Simulation summary

- NbNiSi (F-43m), neutral Ni-on-Nb antisite, 24-atom cell: DFT (PBEsol) density of states within about 0.4 eV of the Fermi energy 0.616 states/eV per atom
- Hf2TiVO8 (Cm): MS2 largest single-site spin moment (m_max) 0.951 μB
- TaWMo (I4mm): DFT (r2SCAN) lattice parameter a 3.195 Å, lattice parameter c 9.657 Å
- gamma-gallium(II) selenide, free-standing 2D crystal, number of layers: 2: PBE+D3(BJ) energy of cleavage 0.31 J/m^2
- Ga2SeS (P3m1), sheet, 3 layers: PBE+D3 (remark: doubtful) electron affinity 4.51 eV
- Td-tungsten telluride: r²SCAN+D3(BJ) V/N 26.1 Å³/atom
- In5GaN6 (P3m1), neutral In vacancy (site 2 of 5), 36-atom cell: PBE+D3 total magnetic moment per cell 3 μB, largest single-site spin moment (m_max) 0.779 μB
- beta-nickel monoaluminide, (110) facet, t_film = 6.1 Å: PW91 work function 4.75 eV; vs experiment: work function = 4.81 eV (CsCl structure (B2), (110) face, photoemission low-energy cutoff)
- LiAg2 (P-3m1), substitutional Ga on the Li site (GaLi), 1/9 substitution: DFT (PBE) substitution energy -0.15 eV
- 2H-tantalum(IV) sulfide, free-standing 2D crystal, number of layers: 2: rVV10 density of states within about 0.2 eV of the Fermi energy 0.825 states/eV per atom
- NbMnGe (P-62m), (10-10) facet, t_film = 11.0 Å: DFT (r2SCAN) (remark: doubtful: it includes the strain energy of another functional's geometry) surface energy per unit area 2.22 J/m^2
- FeSe (P4/nmm), sheet, 2 layers: DFT (PBE) (remark: doubtful) work function 4.33 eV; vs experiment: FeSe (P4/nmm): work function = 5.05 eV (on the (001) face, by laser photoemission, on a cleaved crystal)
- GaAlO3 (Cm): WC theoretical electronic band gap 3.05 eV; vs experiment: GaAlO3 (alloy, R-3c): band gap = 6.45 eV (film, XPS energy-loss onset)
- La2FeO2S2 (C2/m), (010) surface, 5.8 Å film: DFT (PBEsol) ionization energy 2.28 eV
- Sn3S2Se4, sheet: PET-OMat-S (machine-learned potential) formation energy per atom -0.35 eV per atom
- 6H-zinc(II) sulfide (P63mc), (10-10) facet, t_film = 7.8 Å: HSE06@PBE theoretical electronic band gap 1.99 eV; vs experiment: bulk ZnS (6H, P63mc): band gap = 3.84 eV
- ZrO2 (Pca21): SevenNet-l3i5 (machine-learned potential) V/N 11.8 Å³/atom; vs experiment: volume = 11.28 Å³/atom (diffraction)
- distrontium cuprate (Immm), (100) facet, t_film = 5.3 Å: SevenNet-0 (machine-learned potential) surface energy per unit area 1.40 J/m^2
- B2 ScRu (Pm-3m), (110) surface, 11.2 Å film: DFT (PBEsol) surface energy per unit area 2.02 J/m^2
- OsSb2 (Pnnm), Nb substituting for Os, 1 in 8: DFT (r2SCAN) total magnetic moment per cell 1 μB, largest single-site spin moment (m_max) 0.585 μB
- chromium(III) oxychloride (Pmmn), free-standing 2D crystal, number of layers: 2: LDA+U largest single-site spin moment (m_max) 3.015 μB
- ZrSiN2F2, (010) thin film, approximately 7 Å thick, indexed in the ordered unit cell, with H on the outermost F sites: PW91 theoretical electronic band gap 2.50 eV
- InGaS3 (R32): SevenNet-l3i5 (machine-learned potential) elastic modulus C44 10.29 GPa
- CuSnO2 (P4mm): optB86b-vdW (remark: doubtful: the k-mesh, or the interpolation on it, may be too coarse) density of states within about 0.2 eV of the Fermi energy 0.457 states/eV per atom, Fermi-surface average of vF 3.266 10⁵ m/s